Calculated properties

compound & symmetry & system & functional & remark & result & experiment \\
\hline
TaGe & P6$_{3}$/mmc, No. 194 & - & LDA & - & lowest optical-branch frequency at the BZ center (negative for an imaginary mode) 39.53 1/cm & - \\
NbWMo2S8 & Pmm2 & -3% uniaxial strain along [010] & rev-vdW-DF2 & - & longest Nb–neighbour distance in the first coordination sphere 2.452 Å; average lateral strain 0.146 % & - \\
In5P4As & R3m & - & GFN1-xTB (tight binding) & - & C$_{44}$ 19.16 GPa & - \\
GaBPSb & Pmm2, No. 25 & - & LDA (VWN) & - & near-Fermi-level density of states (DOS, window half-width ≈ 0.2 eV) 0.381 states/eV per atom; average v$_{F}$ 7.041 10⁵ m/s & - \\
CdTeMoO6 & P-421m & +1.2% biaxial strain in the (001) plane & HSE06@PBE & - & calculated E$_{g}$ (direct) 4.748 eV & unstrained CdTeMoO6 (tetragonal, P-421m): band gap = 3.59 eV \\
SiSn & Imm2 & - & r2SCAN & - & modulus of rigidity (Hill average) 40.43 GPa; E$_{Hill}$ 99.80 GPa; ν (Hill average) 0.234; hardness (Vickers, empirical estimate) 6.105 GPa; polycrystalline P-wave velocity 5.087 km/s; aggregate shear-wave velocity V$_{S}$ 2.997 km/s & - \\
lanthanum chromite & Pm3̄m, cubic & - & r2SCAN & not the ground state & largest atomic spin magnetic moment 2.734 Bohr magnetons & LaCrO3 (Pnma): ordered moment = 2.49 μB (powder, for Cr, neutron diffraction) \\
cubic SrTiO$_{3}$ & - & - & PBE & without LO-TO splitting & top zone-centre optical mode 509 1/cm & highest zone-centre phonon = 546 cm⁻¹ (cubic perovskite, earlier experimental reports) \\
ordered Sn$_{0.5}$Ge$_{0.5}$O$_{2}$ & Cmmm, No. 65 & -0.75% [010] uniaxial strain & PBE & without LO-TO splitting & top zone-centre optical mode 754 1/cm & - \\
Co2OS & P-6m2 & - & PW91 & - & calculated band-gap energy 0.00 eV & - \\
PtHg & P4/mmm, No. 123 & - & PBE & - & near-Fermi-level density of states (DOS, window half-width ≈ 0.2 eV) 0.263 states/eV per atom; average v$_{F}$ 10.66 10⁵ m/s; modulus of rigidity (Hill average) 33.46 GPa; E$_{Hill}$ 93.33 GPa; C$_{11}$ 206.7 GPa; C$_{12}$ 102.9 GPa & - \\
ordered Na$_{0.5}$Li$_{0.5}$NiO$_{2}$ & P2/m, No. 10 & - & PBE & - & avg. NN distance at the Ni site (6 neighbors) 1.991 Å & - \\
Sn$_{2}$SiGe$_{3}$ & Cm, No. 8 & - & PET-OMAD-S (machine-learned potential) & - & lowest optical-branch frequency at the BZ center (negative for an imaginary mode) 38.06 1/cm & - \\
La$_{2}$CrVO$_{6}$ & P4/mmm, No. 123 & - & PBE & doubtful & magnetic moment per atom 0.32 μB per atom & - \\
Li3TaO4 & I4/mmm & - & PBE+rVV10L & - & calculated E$_{g}$ (direct) 1.663 eV & Li3TaO4 (alloy, Fm-3m): smallest direct gap = 4.95 eV (diffuse reflectance) \\
Li2SnF6 & P-31m & -0.5% uniaxial strain along [11-20] & PBE & without LO-TO splitting & top zone-centre optical mode 532 1/cm & - \\
Fe$_{2}$RuNi & R-3m, No. 166 & - & vdW-DF-cx & doubtful: it includes the strain energy of another functional's geometry & heat of formation 0.13 eV/atom & - \\
MnFeCo$_{2}$Ni$_{4}$ & Pmm2, No. 25 & +2.4% [001] uniaxial strain & PBEsol & - & magnetic moment per atom 1.38 μB per atom & - \\
HfSn$_{3}$S$_{3}$Se$_{5}$ & Pm, No. 6 & - & PBE+D3(BJ) & - & volume 24.3 A^3/atom & - \\
ordered Mg$_{0.5}$Zn$_{0.5}$Sn$_{2}$O$_{5}$ & Amm2, No. 38 & biaxially strained by +1% in the (001) plane & r2SCAN & doubtful & hole conductivity effective mass (directional harmonic mean) 1.623 m_0 & - \\
1T-CrSe$_{2}$ & - & - & r2SCAN & - & near-Fermi-level density of states (DOS, window half-width ≈ 0.2 eV) 0.504 states/eV per atom; average v$_{F}$ 4.577 10⁵ m/s; DOS spin polarization near E$_{F}$ 50.82 %; largest atomic spin magnetic moment 2.698 Bohr magnetons & - \\
Li3Sb & Fm-3m & - & rVV10 & - & calculated E$_{g}$ (direct) 2.241 eV & Li3Sb (Fm-3m): smallest direct gap = 3.1 eV (film, optical) \\
ZrS2 & - & sheet, +1.5% uniaxial strain along a shortest lattice vector, other dimensions held & PET-MAD-S 1.6 (machine-learned potential) & - & E$_{strained}$ − E$_{unstrained}$ 2.017 meV/atom; σ$_{2D}$ (uniaxial, tensile positive) 1.094 N/m & - \\
TaGe2 & I4/mmm & +1% uniaxial strain along [100] & PET-OMat-S (machine-learned potential) & - & E$_{strained}$ − E$_{unstrained}$ 0.611 meV/atom; uniaxial stress (tension positive) 1.134 GPa & - \\
ordered Ba$_{0.5}$Sr$_{0.5}$Mg$_{2}$Sb$_{2}$ & P-3m1, No. 164 & - & PET-MAD-S 1.6 (machine-learned potential) & - & B$_{0}$ 37 GPa & - \\
MoCoAl$_{2}$ & P4/mmm, No. 123 & - & LDA (VWN) & - & near-Fermi-level density of states (DOS, window half-width ≈ 0.2 eV) 0.637 states/eV per atom; average v$_{F}$ 3.811 10⁵ m/s & - \\
BePb$_{4}$SSe$_{4}$ & I4mm, No. 107 & at 4.5 gigapascals & rev-vdW-DF2 & - & volume change -8.699 % & - \\
C & Fd-3m, No. 227 & - & B3LYP & - & calculated E$_{g}$ (direct) 7.508 eV & smallest direct gap = 7.3 eV (diamond) \\
AgBiF4 & Cmmm & - & PET-MAD-S 1.6 (machine-learned potential) & - & heat of formation -2.02 eV/atom & - \\
InB$_{3}$N$_{4}$ & P3m1, No. 156 & - & r2SCAN & - & volume 8.0 A^3/atom & - \\
NaI & Fm-3m, No. 225 & - & GW (G0W0 from PBE) & - & calculated E$_{g}$ (direct) 5.637 eV & optical gap = 5.6 eV (lowest absorption peak) \\
ordered CuIn$_{0.5}$Ga$_{0.5}$O$_{2}$ & P-3m1, No. 164 & at 3 gigapascals & PBE & - & calculated E$_{g}$ (direct) 1.093 eV & - \\